Computed values

* Ga$_{3}$PSb$_{2}$ [I$\bar{4}$m2], in the Ga$_{3}$AsSb$_{2}$ lattice: HSE06 calculated direct band gap 0.660 eV
* ordered W$_{0.5}$Mo$_{0.5}$S$_{2}$ [P$\bar{6}$m2], +1.2% strain applied along the [11$\bar{2}$0] axis: PBE0@PBE calculated direct band gap 2.714 eV [lab value: unstrained W0.5Mo0.5S2 (alloy, 2H, P63/mmc): smallest direct gap = 1.94 eV (80 K, reflectance spectroscopy)]
* Cu$_{2}$ScAlO$_{4}$ [P$\bar{3}$m1]: PBE+U calculated direct band gap 2.982 eV
* LiSbS$_{2}$ [P$\bar{3}$m1]: B3LYP calculated direct band gap 2.220 eV
* SnSi$_{2}$O$_{6}$ [C222], biaxially strained by +3% in the (100) plane: PBE calculated direct band gap 2.841 eV
* GeHf$_{2}$O$_{6}$ [C222], biaxially strained by +1.5% in the (100) plane, cell otherwise fixed: HSE06@PBE calculated direct band gap 6.018 eV
* ZnAl$_{2}$Se$_{4}$, ultrathin sheet, in the ZnAl$_{2}$S$_{4}$ lattice: HSE06@PBE calculated direct band gap 1.990 eV
* ordered CdZr$_{0.5}$Ti$_{0.5}$O$_{2}$S [I4mm]: HSE06 calculated direct band gap 2.431 eV